First-principles data

Sn$_2$GeSi (#25) by LDA → longest center-to-vertex distance in the Si coordination polyhedron 2.579 Å
HgSrBaAs$_2$ (#156), +3% strain applied along the [1$\bar{1}$00] axis by PET-MAD-S 1.6 (machine-learned potential) → strain energy per atom 3.853 meV atom⁻¹, longitudinal stress in uniaxial tension (+) or compression (−) 1.322 GPa
Ba3Zr2S7 (I4/mmm) by PBE → a 5.024 Å, lattice parameter c 25.73 Å, density ρ 4.188 g/cc, mean NN distance 2.704 Å, shortest Zr–neighbor distance in the first coordination shell 2.514 Å, longest center-to-vertex distance in the Zr coordination polyhedron 2.584 Å [experimental value: a = 4.998, c = 25.502 Å (295 K)]
Al$_3$Ga$_2$InP$_6$ (#8), +0.8% strain applied along the [001] axis by PBEsol → m$_e$* 0.34 m0
TiMoS4 (P-6m2), at 6 GPa by LDA+SOC → Fermi-level density of states 0.317 states/eV per atom
CoF$_2$ (#136) by PBE (remark: not the ground state) → magnetization M 1.00 μ_B/atom
CdS (#186), +0.5% biaxial strain parallel to (10$\bar{1}$0) by HSE06@PBE → calculated electronic band gap 2.02 eV [experimental value: unstrained CdS (zincblende, F-43m): band gap 2.53 eV (300 K, direct)]
Ge$_3$Si (#164), +0.8% strain applied along the [0001] axis by PBE → wavenumber of the lowest-lying optical phonon at the Brillouin zone centre (negative if imaginary) 55.05 1/cm